{"compound": "Cu3 Se2", "space_group": "R32", "method": "N12", "formation energy [eV per atom]": -0.10, "observed": "Cu3 Se2 (P-421m): formation enthalpy = -98.9 kJ/mol (powder, 298.15 K, calorimetry)"}